Computed values

We ran r2SCAN on fluorite-type PtSn2 and found that its bulk elastic modulus is 107 GPa.
When MgMnTe2 in P3m1 is calculated with PET-OMat-S+D3(BJ) (machine-learned potential) (remark: not the ground state), the bulk elastic modulus is 39 GPa.
When AlGaN2 in P3m1 is calculated with PBEsol, the bulk elastic modulus is 195 GPa.
We ran PBEsol on NiSi in Pmmn and found that its bulk elastic modulus is 188 GPa. As measured, NiSi (Pmmn) has a bulk modulus of 162 GPa (powder, 300 K, diamond anvil cell XRD to 44 GPa).
We ran MACE-MPA-0 (machine-learned potential) on Zr2TiS6 in P-3m1 and found that its bulk elastic modulus is 92 GPa.
We ran LDA on YScN2 in P4/mmm and found that its bulk elastic modulus is 198 GPa.
We ran MACE-MPA-0 (machine-learned potential) on CoNiSn4 in P4/mmm and found that its bulk elastic modulus is 80 GPa.
When ZrCuAl2 in P4/nmm is calculated with PET-OMat-S (machine-learned potential), the bulk elastic modulus is 97 GPa.
When AuCuIn8 in C222 is calculated with PET-OMat-S (machine-learned potential), the bulk elastic modulus is 41 GPa.
We ran PBEsol on diamond-cubic Ge in Fd-3m and found that its bulk elastic modulus is 67 GPa. Experiment gives it a bulk modulus of 74 GPa (ultrasonic transit times to 6 GPa).
We ran PBEsol on Al2NP in Pmn21 and found that its bulk elastic modulus is 119 GPa.
We ran PBE on Sn3Si2C in I-4m2 and found that its bulk elastic modulus is 66 GPa.
We ran PET-MAD-S 1.6 (machine-learned potential) on SrMg2Bi2 in P-3m1 and found that its bulk elastic modulus is 34 GPa.
When SnCdZn2O4 in Pm is calculated with MACE-MPA-0 (machine-learned potential), the bulk elastic modulus is 68 GPa.
We ran CHGNet 0.3.0 (machine-learned potential) on Hf2TiMoO8 in P2 and found that its bulk elastic modulus is 144 GPa.
We ran r2SCAN on PdIn in Pm-3m and found that its bulk elastic modulus is 133 GPa.